First-principles data

Measurements on CdSe (P63mc) find a volume of 28.05 Å³/atom (diffraction). cubic CdSe [F-43m, cubic] was studied in Stillinger-Weber (force field), where its V/N equals 27.7 A^3/atom.

Within r2SCAN meta-GGA, Cu2HgSiSe3S [Cm, monoclinic] is found to have a V/N of 21.6 A^3/atom.